DFT results

the scandium aluminum nitride ScAl4N5 (I-4m2) was studied in DFT-r2SCAN, where its lowest optical phonon frequency at Γ (imaginary shown as negative) equals 144.8 cm-1, its κl,avg (300 K) equals 103.6 W m⁻¹ K⁻¹, its lattice thermal conductivity perpendicular to the c axis at room temperature equals 132.8 W m⁻¹ K⁻¹ and its Tr(κL)/3 at room temperature with zero isotopic mass variance equals 103.7 W m⁻¹ K⁻¹. Within rVV10, In2Ga2S3Se (R3m) ((0001) in-plane biaxial strain of +2%, no out-of-plane cell relaxation) is found to have a lowest optical phonon frequency at Γ (imaginary shown as negative) of 18.62 cm-1. intermetallic PtCu2Al (P2/m) was studied in DFT (LDA), where its enthalpy of formation equals -0.43 eV per atom. the tungsten tantalum niobium carbide WTaNb2C2 (P3m1) was studied in PET-OMAD-S (machine-learned potential), where its lowest optical phonon frequency at Γ (imaginary shown as negative) equals 47.45 cm-1. Within DD-r²SCANH, the lutetium scandium oxide LuSc3O6 (R3) (constrained to the LaSc3O6 lattice) is found to have a computed band gap of 6.85 eV. Within DFT-PBEsol, the gallium niobium oxide GaNbO4 (I-4) is found to have a lowest optical phonon frequency at Γ (imaginary shown as negative) of 28.62 cm-1, a mean high-frequency relative permittivity of 2.444, a long-wavelength index of refraction (isotropic average) of 1.563 and a linear birefringence (e-ray index minus o-ray index) of 0.000. Li2ZnSnSe2Te2 (C2) was studied in DFT-HSE06, where its computed band gap equals 1.72 eV. intermetallic AgCu2Sn2 (P-6m2) was studied in rVV10, where its cell volume per atom equals 20.8 Å^3/atom. YLuPAsO8 (I-4m2) (constrained to the YLuVAsO8 lattice) was studied in DFT-r2SCAN (remark: without LO-TO splitting), where its top zone-centre optical mode equals 1009 cm-1. When Al3GaO6 (alloy, R-3c) is measured, the band gap is 7.88 eV (film, XPS energy-loss onset). Within rSCAN, the aluminum gallium oxide Al3GaO6 (Pc) (-2% axial strain in the [010] direction) is found to have a computed band gap of 5.34 eV. Within DFT-PBEsol, MoGaSb (I4mm) is found to have a N(E) within ~0.4 eV of EF of 0.261 states/eV per atom and a maximum zone-centre vibrational frequency of the computational cell of 237.4 cm-1. Within PET-OMAD-S (machine-learned potential), the barium scandium titanium oxide Ba2ScTiO6 (Fm-3m) is found to have an arithmetic mean of the Voigt and Reuss shear moduli of 81.78 GPa, a Young's modulus (Voigt–Reuss–Hill average) of 206.3 GPa, a stiffness matrix element C11 of 269.1 GPa, a stiffness matrix element C12 of 81.38 GPa, a stiffness matrix element C44 of 74.58 GPa and a polycrystalline Poisson's ratio ν (Hill average) of 0.261. Ga4AlP4Sb (Imm2) ((001)-plane biaxial strain: -2%) was studied in MACE-MPA-0 (machine-learned potential), where its E(ε) − E(0) equals 6.196 meV per atom and its mean in-plane normal stress in the tension-positive convention equals -2.226 GPa. TlSnBr3 (R-3) was studied in rVV10 (remark: without LO-TO splitting), where its top zone-centre optical mode equals 125 cm-1. Experiment gives TiPt3 (Pm-3m) at ambient pressure a volume of 14.80 Å³/atom (diffraction). Within MEAM (force field), L12 TiPt3 (Pm-3m) (P = 4 GPa) is found to have a cell volume per atom of 15.1 Å^3/atom. YHfB4 (P6/mmm) was studied in DFT-HSE06, where its enthalpy of formation equals -0.87 eV per atom.